Calculated properties

Bi2O2Se [I4/mmm] was studied in DFT (PBE), where its atomic volume equals 19.1 Å3/atom. In the lab, it shows a volume of 18.49 Å³/atom (diffraction).
Within DFT (PBE), InGa2AlO6 [R3] is found to have an atomic volume of 10.4 Å3/atom.
Within PBE+D3(BJ), Ga2Sb2SeTe5 [Cm] is found to have an atomic volume of 27.9 Å3/atom.
Within DFT (PBE), La2YAl3O9 [Cmmm] (biaxial ε∥ = +2.4%, (001) plane) is found to have an atomic volume of 11.1 Å3/atom.
S [Pm-3m] was studied in DFT (PBEsol), where its atomic volume equals 16.3 Å3/atom. In the lab, S (Fddd) shows a volume of 25.76 Å³/atom (298 K, diffraction).
PtCu2Al3 [Fmm2] (at 4.5 GPa) was studied in EAM (force field), where its atomic volume equals 14.1 Å3/atom.
Within DFT (PBE), Mg6ZnS7 [R-3m] (biaxial ε∥ = -1.5%, (0001) plane) is found to have an atomic volume of 17.3 Å3/atom.
Within rev-vdW-DF2, ScGe2SbTe5 [P3m1] is found to have an atomic volume of 29.2 Å3/atom.
Sc3PbC [Pm-3m] was studied in PW91, where its atomic volume equals 19.0 Å3/atom.
Nb3MoN4 [Pmm2] was studied in PET-OMat-S (machine-learned potential), where its atomic volume equals 10.9 Å3/atom.
Within PBE+D3(BJ), InGaTe2 [P-6m2] is found to have an atomic volume of 32.6 Å3/atom.
WMoO6 [P4mm] (+1.6% strain applied along the [100] axis) was studied in BLYP, where its atomic volume equals 14.9 Å3/atom.
Within DFT (PBEsol), beta-Ga2O3 (biaxial ε∥ = -1.2%, (001) plane) is found to have an atomic volume of 10.4 Å3/atom. Experiment gives unstrained Ga2O3 (C2/m) a volume of 10.44 Å³/atom (273 K, diffraction).
Within WC, c-BP (biaxial ε∥ = +1.6%, (001) plane) is found to have an atomic volume of 12.0 Å3/atom. In the lab, unstrained BP (F-43m) shows a volume of 11.68 Å³/atom (diffraction).
Cu4Mn4PAs3 [Amm2] was studied in DFT (PBEsol) (remark: not the ground state), where its atomic volume equals 13.0 Å3/atom.
Within DFT (PBEsol), BiNbO4 [Pnna] is found to have an atomic volume of 13.8 Å3/atom. Measurements on it find a volume of 13.83 Å³/atom (diffraction).